First-principles data

BaHf(PO4)2 (C2/m) by r2SCAN+rVV10 -> computed E_gap 5.7 eV
CuCd2AlTe4 (I-42m, No. 121) by the study of doping limits (r2SCAN, against HSE06's band edges) -> n-type pinning energy below the CBM 0.78 eV, p-type pinning energy relative to the VBM 0.33 eV, lesser of the p-type doping limit above E_V and the n-type doping limit below E_C 0.33 eV
Hf2V2C3 (C2/m, No. 12), neutral C vacancy (Vac_C) by r2SCAN meta-GGA -> total magnetic moment difference (cell with one vacancy minus perfect cell) 0.00 μ_B
ceria (CeO2) by HSE06 hybrid DFT -> computed E_gap 3.5 eV; vs expt.: band gap = 3.25 eV (fluorite, powder, diffuse reflectance)
Sr3Zr2O7 (I4/mmm, No. 139) by HSE06 hybrid DFT -> E_form -3.3 eV/atom
ordered Mg0.75Zn0.25S (P3m1, No. 156), neutral Zn vacancy (VZn) by r2SCAN meta-GGA -> total magnetic moment difference (cell with one vacancy minus perfect cell) 0.00 μ_B
Sb5Se8 (F-43m), (111) surface by r2SCAN+rVV10 -> specific surface energy 0.2 J/m2
Bi3AsS3 (P2_1/m, No. 11) by r2SCAN+rVV10 -> total magnetic moment per atom 0.0 Bohr magnetons per atom